At the HSE06@PBE level, calcite-type gallium borate (biaxial ε_∥ = +3%, (10-10) plane) shows a calculated E_gap of 5.48 eV.

At the B3LYP level, titanium orthosilicate (F-43m, #216) shows a calculated E_gap of 5.92 eV.

At the WC level, Ti6GaBSb (P-6) shows a calculated E_gap of 0.00 eV.

According to LDA (VWN), B2 TiNi (Pm-3m) has a calculated E_gap of 0.00 eV. In experiments on it, the band gap is 0 eV (austenite, metallic, no gap).

According to HSE06@PBE, orthorhombic perovskite potassium niobate (biaxial ε_∥ = +1%, (100) plane) has a calculated E_gap of 3.94 eV.

At the LDA level, Co2 Cr1 Fe1 N4 (Cm, #8) shows a calculated E_gap of 0.00 eV.

At the HSE06@PBE level, rhombohedral silver bismuth selenide (biaxial ε_∥ = +2.4%, (11-20) plane) shows a calculated E_gap of 0.73 eV. As measured, unstrained AgBiSe2 (P-3m1) has a band gap of 0.6 eV (at an unstated temperature).

According to HSE, ordered In0.75Ga0.25Te0.5Se0.5 (F222, #22) has a calculated E_gap of 0.45 eV.

At the GGA-PBE level, In2 O9 Si3 (P63/mcm, #193) shows a calculated E_gap of 2.36 eV.

According to HSE06@PBE, Cd1 Mg1 O6 Zn4 (P2/m, #10) (+1.6% (001) biaxial strain, out-of-plane dimension fixed) has a calculated E_gap of 2.20 eV.

According to GW (G₀W₀@PBE), RbBr (Pm-3m) (+2% biaxial strain in the (001) plane, other dimensions held) has a calculated E_gap of 6.66 eV. In the lab, unstrained RbBr (rocksalt, Fm-3m) shows a band gap of 7.4 eV.

At the GGA-PBEsol level, Ga2Al4NSb5 (P3m1) shows a calculated E_gap of 0.00 eV.

At the r²SCAN level, As1 Ga2 N1 (P-4m2, #115) shows a calculated E_gap of 0.00 eV.

At the HSE03 level, ordered K0.5Na0.5ZnF3 (Fm-3m, #225) (pressurized to 12 GPa) shows a calculated E_gap of 5.73 eV.

According to AM05, a 2D sheet of In1 Sc1 Se2 Te1 has a calculated E_gap of 0.29 eV.

According to GGA-PBEsol, Al2 Hf1 O6 Pb1 (R32, #155) has a calculated E_gap of 2.30 eV.